| crystal | space group | system | method | remark | result | measured |
|---|---|---|---|---|---|---|
| Zr$_3$GeO$_8$ | I$\bar{4}$2m | - | r2SCAN | - | cell length a 5.015 angstrom; c 10.49 angstrom; density ρ 5.968 g/cm^3; average nearest-neighbor distance 1.944 angstrom; minimum distance from Ge to its nearest neighbors 1.776 angstrom; longest Ge bond length in the first coordination shell 1.776 angstrom | a = 5.005, c = 10.452 Å (diffraction) |
| Al$_4$Pd$_2$Zn | Cmmm | - | PBEsol | - | volume 15.4 A^3/atom | - |
| AlGa$_4$AuSb$_6$ | P3m1 | - | PET-OMAD-S (machine-learned potential) | without LO-TO splitting | highest phonon wavenumber at q = 0 (without LO–TO splitting) 312 cm-1 | - |
| ZrTi$_4$N$_4$ | I4/m | lattice fixed to that of Hf$_4$ZrN$_4$ | PBEsol | - | lowest q = 0 optical phonon frequency ν$_{opt}$ (minus sign if imaginary) 154.8 cm-1 | - |
| caesium auride oxide (Cs$_3$AuO) | Pm$\bar{3}$m | - | PBEsol | - | volume 37.7 A^3/atom | Cs3AuO (P63/mmc): volume = 37.49 Å³/atom (diffraction) |
| AgPdO$_2$ | R$\bar{3}$m | - | HSE06 | - | electronic density of states near the Fermi level (within about 0.2 eV) 0.584 states/eV per atom; mean Fermi velocity ⟨v$_F$⟩ 2.936 10⁵ m/s | - |
| KAu | Fm-3m | - | SevenNet-0 (machine-learned potential) | - | volume 42.3 A^3/atom | - |
| Hf$_4$C$_3$N | P4/mmm | - | r2SCAN | - | formation energy per atom -1.38 eV atom⁻¹ | - |